First-principles data

Na2PtO2 (space group Immm) (+1.2% biaxial strain in the (001) plane) was studied in TPSS (remark: doubtful), where its hole effective mass mh* harmonically averaged over directions equals 2.375 m_e. Within DFT (r2SCAN), orthorhombic Li5PS4Cl2 (space group No. 38) (+1% biaxial strain parallel to (001)) is found to have an atomic volume of 19 A^3/atom. monoclinic chromium manganese boride (CrMnB8) (space group No. 12) (ε_[100] = -1.2%, uniaxial) was studied in DFT (PBE), where its net magnetic moment μ equals 0.1 μ_B/atom. anatase-type SnO2 (ε_[001] = +3%, uniaxial) was studied in GW (G0W0@PBE), where its calculated lowest direct band-gap energy E_dir equals 3.612 eV. In the lab, unstrained SnO2 (P42/mnm) shows a band gap of 3.6 eV (bulk). Within DFT (r2SCAN), a 2D sheet of Pd2TeSeS2 (in-plane strain: +1%, biaxial) (remark: doubtful) is found to have a conduction band minimum below the vacuum level of 4.2 eV. Within DFT (LDA), rhombohedral CoAg2Cu intermetallic (space group No. 160) is found to have an atomic volume of 14 A^3/atom. GaBP2 (space group R3m) (+2% biaxial strain in the (0001) plane, other dimensions held) was studied in DFT (PBE), where its avg. NN distance rNN equals 2.103 Å, its shortest Ga–X distance (X in the first shell) equals 2.293 Å and its longest Ga–X distance (X = first-shell neighbor) equals 2.376 Å. Ge2Y2Te5 (space group P-3m1) was studied in DFT (PBE), where its hole effective mass mh* harmonically averaged over directions equals 0.614 m_e. Within DFT (PBEsol), hexagonal Ta2CN (space group No. 187) is found to have a density of states within about 0.4 eV of the Fermi energy of 0.489 states/eV per atom and an energy difference ΔE with respect to the Imm2 arrangement having 62% dissimilar-atom pairs of -5.074 meV atom⁻¹. Within DFT (PBE), Pt2Ni2GeSi3 (space group Pm) (+1.5% uniaxial strain along [100], other dimensions held) is found to have an avg. NN distance rNN of 2.357 Å, a shortest Ni–X distance (X in the first shell) of 2.330 Å and a longest Ni–X distance (X = first-shell neighbor) of 2.923 Å. Within LAK, KAuZrS3 (space group Cmcm) (remark: doubtful: it includes the strain energy of another functional's geometry) is found to have a formation enthalpy of -1.3 eV atom⁻¹. monoclinic NbWMo2 intermetallic (space group No. 6) was studied in DFT (PBEsol), where its shortest Mo–X distance (X in the first shell) equals 2.726 Å and its longest Mo–X distance (X = first-shell neighbor) equals 2.759 Å. Within SevenNet-0+D3(BJ) (machine-learned potential), MgZnHf2O6 (space group R3) is found to have a lowest optical-branch frequency at the BZ center (negative for an imaginary mode) of 111.9 cm-1. tetragonal MnAlSn intermetallic (space group No. 129) was studied in SevenNet-l3i5 (machine-learned potential) (remark: without LO-TO splitting), where its highest-frequency Γ mode without LO–TO splitting equals 310 cm-1. Within AM05, cubic strontium bismuth iron oxide (Sr2BiFeO6) (space group No. 225) (remark: not the ground state) is found to have a net magnetic moment μ of 0.3 μ_B/atom. Pt2GeSi (space group Pmc21) (+1% biaxial strain in the (001) plane) was studied in DFT (PBEsol), where its lattice parameter a equals 3.690 Å, its lattice constant b equals 6.083 Å, its unit cell dimension c equals 5.603 Å, its D_calc equals 12.96 g/cc, its avg. NN distance rNN equals 2.441 Å and its shortest Ge–X distance (X in the first shell) equals 2.495 Å. Within PET-OMat-S (machine-learned potential), Sr2LaNbO6 (space group Pmm2) (-1.5% biaxial strain in the (001) plane) is found to have an energy relative to the unstrained structure of 2.761 meV atom⁻¹ and a half-trace of the in-plane stress tensor (compression negative) of -1.648 GPa. Within SevenNet-l3i5 (machine-learned potential), orthorhombic silver zinc gallium sulfide (AgZn2GaS4) (space group No. 31) is found to have a lowest optical-branch frequency at the BZ center (negative for an imaginary mode) of 44.16 cm-1. Within RPBE, rhombohedral ordered Sn0.25Si0.75 (space group No. 160) (ε_[0001] = -3%, uniaxial) is found to have an atomic volume of 24 A^3/atom. Within MACE-MPA-0 (machine-learned potential), tetragonal yttrium scandium aluminum nitride (YScAlN3) (space group No. 107) (remark: without LO-TO splitting) is found to have a highest-frequency Γ mode without LO–TO splitting of 686 cm-1. Al3PAsSb (space group Cm) was studied in MACE-MPA-0 (machine-learned potential), where its incompressibility equals 74 GPa. Within DFT (PBEsol), tetragonal Zr2Ag intermetallic (space group No. 139) is found to have an atomic volume of 21 A^3/atom. As measured, it has a volume of 21.08 Å³/atom (diffraction). Within DFT (PBE), hexagonal yttrium nickel silicide (YNi2Si) (space group No. 194) is found to have a formation enthalpy of -0.7 eV atom⁻¹. Within hybrid DFT (HSE06), a 2D sheet of GeBiSbS4 is found to have a conduction band minimum below the vacuum level of 4.7 eV. Within DFT (PBEsol), hexagonal manganese telluride (MnTe) (space group No. 194) (remark: not the ground state; doubtful) is found to have an atomic volume of 21 A^3/atom. As measured, MnTe (Fm-3m) has a volume of 26.73 Å³/atom (diffraction). Within DFT (PBE), trigonal zirconium molybdenum nitride (ZrMoN2) (space group No. 164) is found to have a density of states within about 0.2 eV of the Fermi energy of 0.323 states/eV per atom. orthorhombic tungsten molybdenum silicide (W2MoSi6) (space group No. 21) (5 GPa) was studied in PET-OMat-S+D3(BJ) (machine-learned potential) (remark: without LO-TO splitting), where its highest-frequency Γ mode without LO–TO splitting equals 453 cm-1. Within DFT (PBE), akimotoite (MgSiO3) (remark: doubtful: it includes the strain energy of another functional's geometry) is found to have an energy difference ΔE with respect to the C2/m phase of -129.2 meV atom⁻¹. Within DFT (PBE), monoclinic SrPSe3 (space group No. 14) (+1.5% biaxial strain parallel to (001)) is found to have a lattice parameter a of 7.229 Å, a lattice constant b of 8.015 Å, a unit cell dimension c of 11.94 Å, a D_calc of 4.180 g/cc, an avg. NN distance rNN of 2.414 Å and a shortest Sr–X distance (X in the first shell) of 3.222 Å. In the lab, SrPSe3 (P21/c) shows a = 6.963 Å (single crystal, single-crystal X-ray diffraction, on the paper's own axes). hexagonal Mn3IrAl3Sn intermetallic (space group No. 187) (-0.8% biaxial strain parallel to (0001)) was studied in MACE-MPA-0 (machine-learned potential), where its atomic volume equals 14 A^3/atom. orthorhombic Sn2SiGeO8 (space group No. 59) was studied in rigid-ion Morse (force field), where its maximum phonon frequency at Γ (simulation cell) equals 966.1 cm-1 and its ΔE relative to the Imm2 configuration equals -3.448 meV atom⁻¹. orthorhombic TiGeO4 (space group No. 65) (-2% biaxial strain parallel to (100)) was studied in B3LYP, where its calculated bandgap equals 3.2 eV.